Al1 As1 B1 Sb1 [R3m], +0.75% equibiaxial strain in (0001) / PBE / density of states within about 0.2 eV of the Fermi level 0.176 states/eV per atom / mean Fermi velocity 3.774 10⁵ m/s / energy relative to the unstrained cell 0.676 meV/atom / mean in-plane stress, positive in tension 0.668 GPa
Al1 In5 P6 [P3m1] / PBE / hole mass (harmonic mean over directions) 0.182 m_e
ordered GaTe₀.₂₅Se₀.₂₅S₀.₅ [Fmm2] / r²SCAN (remark: doubtful: the gap is so narrow that the bands may be inverted) / hole mass (harmonic mean over directions) 0.433 m_e
Ge1 Mn3 [P6₃/mmc] / MACE-MPA-0 (machine-learned potential) / energy of formation -0.1 eV/atom
cubic perovskite BaMoO3 [Pm-3m] / PBE+U / density of states within about 0.2 eV of the Fermi level 0.402 states/eV per atom
ordered NbAs₀.₅P₀.₅ [Imm2] / PBEsol / volume 17 Å³/atom
Nb1 P1 [I4₁md], +2.25% equibiaxial strain in (001) / PET-OMat-S (machine-learned potential) / volume 17 Å³/atom
ordered Zr₀.₈Ti₀.₂N [C2/m] / PBE / density of states within about 0.2 eV of the Fermi level 0.384 states/eV per atom
LaBi3O8 [Cm] / PBEsol / mean electron mass 2.09 m_e
ordered SnS₀.₅Se₀.₅ [P4/mmm] / PW91 / elastic constant C44 21.23 GPa
ScMnSe3 [C2/m] / rev-vdW-DF2 / largest spin moment on one atom 3.481 μB
Fe4 O11 Sr4 [Cmmm] / r²SCAN / lattice constant a 7.670 Å / lattice constant b 10.97 Å / lattice constant c 5.467 Å / density 5.414 g/cm³ / mean distance to the nearest neighbour 2.038 Å / shortest distance from Sr to its first shell of neighbours 2.526 Å; vs experiment: a = 7.702, b = 10.974, c = 5.473 Å (diffraction, on the paper's own axes)